First-principles data

At the HISS level, AgCuHgGeSe4 (space group I-4) ((100)-plane biaxial strain: -0.5%) shows a theoretical energy band gap of 0.92 eV.

According to HSE06, ordered Cs0.5Rb1.5TlInTe2 (space group Pm) has a theoretical energy band gap of 1.54 eV.

According to r2SCAN, Na2MgZrS4 (sodium magnesium zirconium sulfide) (space group P2/m) has a theoretical energy band gap of 1.44 eV.

At the HSE06 level, Pb3Zn2HgTe6 (space group C2/m) shows a theoretical energy band gap of 0.00 eV.

At the HSE06 level, BAl6P6As (space group R3m) shows a theoretical energy band gap of 1.38 eV.

According to CAM-B3LYP+SOC, LaBiSc2O6 (lanthanum bismuth scandium oxide) (space group R3) has a theoretical energy band gap of 6.82 eV.

According to rev-vdW-DF2, BaTiNb2O8 (barium titanium niobium oxide) (space group P-3m1) (uniaxial strain ε = +3% along [11-20]) has a theoretical energy band gap of 2.82 eV.

According to r2SCAN, ordered Sn0.375Si0.125Ge0.5 (space group Cm) (+3% [001] uniaxial strain, lateral dimensions fixed) has a theoretical energy band gap of 0.00 eV.

According to r2SCAN-L, the Y-Ti-Ir-Zn compound YTiIrZn (space group F-43m) (using the YScIrZn cell parameters) has a theoretical energy band gap of 0.00 eV.

According to r2SCAN+D3(BJ)-ATM, RbScTeSe (space group P1) has a theoretical energy band gap of 1.38 eV.

At the r2SCAN level, Al2BAs3 (space group I-4m2) (at 8 gigapascals) shows a theoretical energy band gap of 0.99 eV.

According to PBEsol, the Au-In-Sn compound Au2InSn (space group I-4m2) has a theoretical energy band gap of 0.00 eV.

According to DD-r2SCANH, Li2TlAsI6 (space group R-3) (+2% [0001] uniaxial strain, lateral dimensions fixed) has a theoretical energy band gap of 3.10 eV.

According to PBE0, Rb2Li2CaZnSe4 (space group C222) (+2.25% shear, axes [010] and [001]) has a theoretical energy band gap of 3.71 eV.

According to PBEsol, K2NiF4-type Rb2ZnF4 (remark: doubtful: two programs disagree under PBEsol) has a theoretical energy band gap of 4.36 eV.

According to AM05+SOC, NbVS3Te (space group P3m1) has a theoretical energy band gap of 0.00 eV.

At the MN15 level, TiNH (space group F-43m) shows a theoretical energy band gap of 2.86 eV.

According to PBEsol, YInGe2O7 (space group C2) (+1% biaxial strain in the (001) plane) has a theoretical energy band gap of 2.83 eV.

At the HSE06 level, CdInPS (space group R3m) (+2.4% [0001] uniaxial strain, lateral dimensions fixed) shows a theoretical energy band gap of 1.39 eV.

At the PBEsol level, Ba2NbSnO6 (barium niobium tin oxide) (space group Fm-3m) shows a theoretical energy band gap of 0.00 eV.

According to r2SCAN-L, Zr4B2SnGe (space group P-6m2) has a theoretical energy band gap of 0.00 eV.

According to HSE06, SrBiAsO6 (space group P312) (+2.4% (0001) biaxial strain, out-of-plane dimension fixed) has a theoretical energy band gap of 2.89 eV.

At the DSH level, AuAlS2 (gold aluminum sulfide) (space group R-3m) shows a theoretical energy band gap of 2.93 eV.

At the HSE06 level, the Ba-Cd-In compound Ba2CdIn (space group Immm) shows a theoretical energy band gap of 0.00 eV.

According to HSE06+D3(BJ), Sb3GaSe4Te2 (space group Cm) has a theoretical energy band gap of 0.74 eV.

According to HSEsol, Ca2YS3 (calcium yttrium sulfide) (space group P-3m1) has a theoretical energy band gap of 0.00 eV.

At the HSE06 level, ordered CdGeAs0.5P1.5 (space group C2) (uniaxial strain ε = -2% along [100]) shows a theoretical energy band gap of 1.37 eV.

According to HSE06, ordered Rb0.5K0.5ZnSb (space group P-3m1) has a theoretical energy band gap of 1.18 eV.

At the rSCAN level, half-Heusler YPtSb (uniaxial strain ε = -0.75% along [111]) shows a theoretical energy band gap of 0.51 eV. Measurements on unstrained YPtSb (F-43m) find a band gap of 0.16 eV (high-temperature resistivity).

At the HSE06 level, brownmillerite-type Ca2Al2O5 shows a theoretical energy band gap of 5.30 eV.

According to r2SCAN, LaLuV2O8 (space group I-4m2) (+1% biaxial strain in the (001) plane) has a theoretical energy band gap of 3.39 eV.

According to HSE06, wurtzite CdS (uniaxial strain ε = -1% along [0001]) has a theoretical energy band gap of 2.24 eV. Experimentally, unstrained CdS (P63mc) has a band gap of 2.4 eV (bulk).